1. Pt2 S1 Se7 Sn2 in Cm, two-dimensional structure, 2 layers: rVV10 energy of cleavage 0.47 J/m^2
2. Al1 As1 Ca2 Ge1 (010) in P2_1/m, 4.2 Å film: HSE06 EA 2.84 eV
3. Cs1 N2 V1 in Fd-3m, Nb-on-vanadium substitution, 1 in 8: PET-OMat-S (machine-learned potential) ΔE_sub 0.09 eV
4. Al1 Ba2 O6 Ru1 in R-3m, neutral O vacancy defect (site 2 of 2), 40-atom cell, from the pure elements: PBEsol (remark: not the ground state) formation enthalpy 3.35 eV
5. Ag2RhCl6 in R-3, neutral Rh vacancy, 36-atom cell, from the pure elements: HSE06+D3(BJ) (remark: doubtful: it includes the strain energy of another functional's geometry) formation enthalpy 4.12 eV
6. MoPtNi2 in I-4m2, (100) surface, 7.3 Å film: r2SCAN+rVV10 workfunction 5.12 eV
7. Ge4 Pd1 Pt2 (10-11) in R-3m, 10.2 Å film: HSE06 density of states within about 0.2 eV of the Fermi energy 0.337 states/eV per atom
8. TlGeSbBr6 in P312, neutral Cu interstitial, 27-atom cell: r2SCAN net spin magnetization integrated over the cell 1 Bohr magnetons, largest local spin magnetic moment μ_spin 0.135 Bohr magnetons
9. Rh2 Sn1 Y3, thin (101)-oriented layer, about 10 Å thick (on the ordered crystal's own axes), with Ir for the outermost Rh: BLYP density of states within about 0.2 eV of the Fermi energy 0.624 states/eV per atom
10. Al1 As3 B2 in I-4m2, Ge-on-Al substitution, 1 in 9: mBJ theoretical widest band gap in the vicinity of the Fermi level 0.922 eV, theoretical energy separation between the highest filled and lowest empty states 0.000 eV
11. α′-Ga2S3 in Cc, Rh-on-Ga substitution (site 2 of 2), 1 in 12: PBEsol ΔE_sub 2.80 eV
12. Ir4 Ni1 W5 in P4/mmm: PBEsol density of states within about 0.2 eV of the Fermi energy 0.556 states/eV per atom, isotropic shear modulus μ (Hill approximation) 186.2 GPa, Hill Young's modulus E_H 473.6 GPa, C11 697.1 GPa, C12 105.8 GPa, C13 240.2 GPa
13. Ca12 O4 Si3 Sn1 in Im-3m: r2SCAN average volume per atom 21.3 A^3/atom
14. Hf1 Sc1 Sn1, thin (100)-oriented layer, about 8 Å thick ({110} on the underlying tetragonal axes), with Ti for the outermost Sc: HSE06 workfunction 3.75 eV
15. Ga1 In3 P4 in P-4m2, Ge-on-Ga substitution, 1 in 4: r2SCAN+SOC (remark: doubtful) ΔE_sub 1.54 eV
16. Bi2 O6 U1 in P-3m1: SOGGA (remark: doubtful: it includes the strain energy of another functional's geometry) formation energy -2.09 eV/atom
17. wolframite-type ScNbO4 in P2/c, Zn substituting for Nb, 1 in 4: r2SCAN net spin magnetization integrated over the cell 3 Bohr magnetons, largest local spin magnetic moment μ_spin 0.712 Bohr magnetons
18. MgZrRh in Pnma, Cu substituting for Rh, 1 in 8: PBEsol ΔE_sub 1.34 eV
19. Sr2Ta2O7 in Cmcm: PBEsol theoretical widest band gap in the vicinity of the Fermi level 2.938 eV, theoretical energy separation between the highest filled and lowest empty states 2.938 eV [experiment: band gap = 4.6 eV]
20. MgZr2Ir3 in P4/mmm: r2SCAN average volume per atom 17.0 A^3/atom
21. B1 La2 Pd6 in P-3m1: GAM density of states within about 0.2 eV of the Fermi energy 0.342 states/eV per atom
22. Ag4 Au4 Pt1 (001) in I4/mmm, 6.2 Å film: HSE06 (remark: doubtful: it includes the strain energy of another functional's geometry) specific surface energy 1.01 J/m^2
23. N3 Sr2 Ta1 (001) in C2/c, 12.5 Å film: PBEsol valence band maximum below the vacuum level 4.09 eV
24. Mg1 Zr1, thin (001)-oriented layer, about 10 Å thick ({100} on the underlying cubic axes), with Cd for the outermost Mg: LDA workfunction 4.09 eV
25. Ba3 Ir1 O6, thin (010)-oriented layer, about 12 Å thick (on the ordered crystal's own axes), with S for the outermost O: HSE06 largest local spin magnetic moment μ_spin 1.381 Bohr magnetons
26. BaLaTe2 in R-3m, (10-10) surface, 6.7 Å film: r2SCAN workfunction 2.98 eV
27. Mg3 Rh1 Sc4 in P4/mmm: HSE06 density of states within about 0.2 eV of the Fermi energy 0.470 states/eV per atom, largest local spin magnetic moment μ_spin 0.150 Bohr magnetons
28. Pd7 Pt2 (11-20) in P-31m, 9.5 Å film: TM (remark: doubtful: it includes the strain energy of another functional's geometry) specific surface energy 2.18 J/m^2
29. Ge1 Si10 Sn1 in Pmm2, Bi-on-Sn substitution, 1 in 4: r2SCAN lattice parameter a 3.925 Å, unit cell dimension b 3.933 Å, lattice parameter c 16.69 Å, mean distance between the dopant and its 4 nearest neighbours 2.654 Å, volumetric strain based on volume per atom 0.274 %
30. Al5 Au1 Ir1 La1 in Imm2: PET-OMAD-S (machine-learned potential) softest optical mode frequency at q = 0 (negative if unstable) 50.94 cm-1
31. 1T-VSe2 in P-3m1, I substituting for Se, 1 in 18: LDA density of states within about 0.4 eV of the Fermi energy 0.742 states/eV per atom, electron spin polarization in an energy window around E_F 4.72 %, net spin magnetization integrated over the cell 1.355 Bohr magnetons, largest local spin magnetic moment μ_spin 0.339 Bohr magnetons
32. ilmenite NiTiO3 in R-3, Sr substituting for Ti, 1 in 8: PBEsol (remark: not the ground state) net spin magnetization integrated over the cell 14 Bohr magnetons, largest local spin magnetic moment μ_spin 1.496 Bohr magnetons